Simulation summary

MACE-MPA-0 (machine-learned potential) predicts that Pb2BiTaO6 (space group Amm2) (+0.5% biaxial strain in the (001) plane) has a volume of 17.6 Å³/atom. GFN1-xTB (tight binding) gives SnSi2 (space group P3m1, no. 156) a volume of 25.2 Å³/atom. As measured, unstrained YTaO4 (P2/c) has a volume of 12.22 Å³/atom (diffraction). PBEsol predicts that M'-type YTaO4 ((100) biaxial strain, ε = +3%) has a volume of 12.6 Å³/atom. When unstrained Cu2O (Pn-3m) is measured, a = 4.27 Å. When unstrained Cu2O (cuprite, Pn-3m) is measured, the density is 6.14 g/cm³ (from specific gravity). PBEsol predicts that cuprite (Cu2O) (uniaxially strained by +3% along [111]) has a lattice constant a of 4.233 Å, a density of 6.272 g/cm³, a mean distance to the nearest neighbour of 1.834 Å, a shortest distance from O to its first shell of neighbours of 1.833 Å, a longest distance from O to its first shell of neighbours of 1.836 Å and a mean transverse strain of -1.484 %. PBE predicts that CuGaW2O8 (space group P2, no. 3) ((010) biaxial strain, ε∥ = +1.5%, ε⊥ = 0) (remark: doubtful) has a hole mass (harmonic mean over directions) of 3.483 m_e. PBE predicts that TiMoN2 (space group P-3m1, no. 164) has a density of states within about 0.2 eV of the Fermi level of 0.295 states/eV per atom and a mean Fermi velocity of 3.591 10⁵ m/s. PBEsol predicts that CdZn5O6 (space group R3, no. 146) (same cell size and shape as MgZn5O6) has a mean distance to the nearest neighbour of 1.955 Å and a mean distance from the Cd site to its 4 nearest neighbours of 2.147 Å. PBE predicts that MgZnO2 (space group Cm) has a shortest distance from O to its first shell of neighbours of 1.979 Å and a longest distance from O to its first shell of neighbours of 2.016 Å. HSE06 gives a sheet of TiBr3 (+1.5% biaxial strain in its plane) a net moment of 0.25 μB/atom. PBE gives TiAgAl (space group P3m1, no. 156) (same cell size and shape as TiCuAl) a mean distance to the nearest neighbour of 2.717 Å and a mean distance from the Ag site to its 12 nearest neighbours of 2.779 Å. When GaSe (P63/mmc) is measured, the highest zone-centre phonon is 306.4 cm⁻¹ (hexagonal layered (beta), single crystal, Raman scattering). BLYP+D3 predicts that 2H beta-GaSe (remark: without LO-TO splitting) has a top optical phonon of 298 cm-1. BLYP predicts that La3Co2 (space group R-3, no. 148) has a density of states within about 0.4 eV of the Fermi level of 1.231 states/eV per atom. PBEsol predicts that GaB3N2Sb2 (space group P3m1, no. 156) has a volume of 13.4 Å³/atom. r2SCAN predicts that Li2InPb (space group Fm-3m, no. 225) has a volume of 20.5 Å³/atom. Measurements on BN (F-43m) at ambient pressure find a volume of 5.91 Å³/atom (diffraction). MS2 gives BN (space group F-43m) (at 1.5 GPa) a volume of 5.8 Å³/atom. r2SCAN gives BaZrO3 (space group I4/mcm) a mean electron mass of 0.52 m_e.